Computed values

In experiments on unstrained InTe (Fm-3m), the volume is 29.22 Å³/atom (diffraction). tetragonal InTe in I4/mcm (+0.8% uniaxial strain along [001]) was studied in BEEF-vdW, where its cell volume per atom equals 35.4 Å^3/atom.
SrAg2SeTe in P3m1 (-1.5% biaxial strain in the (10-10) plane) was studied in rev-vdW-DF2, where its E(ε) − E(0) equals 2.586 meV atom⁻¹ and its average in-plane normal stress (+ tensile, − compressive) equals -0.997 GPa.
Within HSE06+D3(BJ), Zr3Hf2S7Se3 in P3m1 (on the lattice of Zr3Pt2S7Se3) is found to have a computed bandgap energy of 0.73 eV.
Within DFT-PBEsol, ordered PdSe0.875S0.125 in P1, no. 1 (P = 4.5 GPa) (remark: doubtful: the average over energy may be far from the value at the Fermi level itself, and can even change the other way) is found to have a DOS near EF (about ±0.4 eV) of 0.325 states/eV per atom.
In experiments on unstrained Cs2ReF6 (trigonal, P-3m1), a = 6.32, c = 4.99 Å. Within DFT-r2SCAN, Cs2ReF6 in P-3m1, no. 164 (biaxial ε∥ = -0.75%, (0001) plane) is found to have a cell length a of 6.249 Å, a lattice parameter c of 4.986 Å, a theoretical density of 5.574 g/cm3, a ⟨dNN⟩ of 2.228 Å, a smallest first-neighbour distance of fluorine of 1.975 Å and a first-shell F bond distance (max.) of 1.975 Å.
Within HSE12s, Ni3Cu in I4/mmm, no. 139 (remark: doubtful: the run may have ended in a false, metastable or unconverged electronic or spin state) is found to have a DOS near EF (about ±0.2 eV) of 0.277 states/eV per atom, a spin polarization P close to the Fermi level of -20.54 % and a maximum site-projected spin moment of 1.039 μB.
Y3Au2Al7 in R-3m, no. 166 was studied in PET-MAD-S 1.6 (machine-learned potential), where its cell volume per atom equals 19.3 Å^3/atom.
Within PET-OMat-S (machine-learned potential), W2Co3PtNi2 in Pmm2, no. 25 (+1.5% axial strain in the [001] direction) is found to have an E(ε) − E(0) of 1.997 meV atom⁻¹ and a tension-positive uniaxial stress of 3.235 GPa.
Within DFT-r2SCAN, Be2HgZnTeSe3 in Cm (-0.8% biaxial strain in the (001) plane) is found to have a cell volume per atom of 22.7 Å^3/atom.
Within DFT (LDA), Cs2Al2Se3S in Pm, no. 6 (remark: doubtful) is found to have a hole effective mass mh* harmonically averaged over directions of 2.054 m₀.
U3Si2C2 in I4/mmm, no. 139 was studied in DFT-r2SCAN (remark: doubtful), where its cell volume per atom equals 16.5 Å^3/atom.
Within rVV10, C9H7N5 in P-1, no. 2 (remark: doubtful) is found to have a hole effective mass mh* harmonically averaged over directions of 4.166 m₀.
Within DFT-HSE06, NiAgAu2In2 in P3m1, no. 156 is found to have an elastic stiffness coefficient c33 of 126.1 GPa, an elastic stiffness coefficient c44 of 21.49 GPa, a Poisson's ratio (Hill) of 0.398, a vL (polycrystal) of 3.244 km/s, a polycrystalline transverse sound velocity of 1.337 km/s and a Debye temperature from elastic wave velocities of 172.6 K.
InGa2AlSb4 in P-42m, no. 111 was studied in DFT-r2SCAN, where its B0 equals 52 GPa.
GdYAs2 in R-3m was studied in DFT-PBEsol, where its cell volume per atom equals 24.1 Å^3/atom.
Within DFT-HSE06, Zr4Se2TeS5 in Cm is found to have a computed minimum vertical band gap of 0.931 eV.
When Ba2CoMoO6 (Fm-3m) is measured, the ordered moment is 2 μB (for Co, 4 K, neutron diffraction). double perovskite Ba2CoMoO6 was studied in DFT-PBEsol, where its elastic stiffness coefficient c44 equals 88.86 GPa, its maximum site-projected spin moment equals 2.596 μB, its Poisson's ratio (Hill) equals 0.308, its vL (polycrystal) equals 5.917 km/s, its polycrystalline transverse sound velocity equals 3.114 km/s and its Debye temperature from elastic wave velocities equals 443.9 K.
Within DFT-PBEsol, Cu2ZrTe3 in Imm2, no. 44 (remark: doubtful: the gap is so narrow that the bands may be inverted) is found to have a me* of 0.65 m₀.
Within HSE12s, RbInBiH in R3m, no. 160 is found to have a computed minimum vertical band gap of 0.439 eV.
Cd2Sn2SiO8 in C2/m, no. 12 (P = 5 GPa) was studied in DFT-r2SCAN (remark: doubtful), where its hole effective mass mh* harmonically averaged over directions equals 1.839 m₀.
NaP3O4Br2 in Amm2 was studied in MACE-MPA-0 (machine-learned potential), where its cell volume per atom equals 15.1 Å^3/atom.
SrMg2Au2Sn2 in R-3m was studied in optB88-vdW, where its DOS near EF (about ±0.2 eV) equals 0.240 states/eV per atom.
Within DFT-PBEsol, CoNi2Li in P4/mmm, no. 123 is found to have a min. optical phonon freq. at Γ (imag. as negative) of 148.3 cm-1.
Li2TlGaSe2Te2 in P1, no. 1 was studied in PET-OMAD-S (machine-learned potential), where its modulus of rigidity (Hill average) equals 11.36 GPa, its E_VRH equals 30.06 GPa, its Poisson's ratio (Hill) equals 0.323, its vL (polycrystal) equals 2.882 km/s, its polycrystalline transverse sound velocity equals 1.472 km/s and its Debye temperature from elastic wave velocities equals 162.2 K.
anti-La2O3-type Mg3N2 (biaxial ε∥ = +1.5%, (11-20) plane) was studied in DFT-PBEsol, where its me* equals 0.16 m₀.
Within mBJ, ScInAl2N4 in Cmmm, no. 65 (P = 1.5 GPa) is found to have a computed bandgap energy of 3.03 eV.
MnRuPt6 in Fm-3m was studied in DFT-r2SCAN (remark: doubtful: it includes the strain energy of another functional's geometry), where its ΔEf equals -0.26 eV atom⁻¹.
CoPt5 in P4/mmm was studied in DFT-r2SCAN (remark: doubtful), where its cell volume per atom equals 14.7 Å^3/atom.
TaPd2 in Immm, no. 71 was studied in optB88-vdW, where its polycrystalline transverse sound velocity equals 2.351 km/s and its Debye temperature from elastic wave velocities equals 312.5 K.
CaIn2SrCl6 in R3 was studied in MS2, where its me* equals 0.83 m₀.
CrRh6Sn in P4/mmm, no. 123 was studied in rVV10, where its cell volume per atom equals 14.9 Å^3/atom.
Within MACE-MPA-0 (machine-learned potential), EuCa2Sn4 in Immm, no. 71 is found to have a B0 of 36 GPa.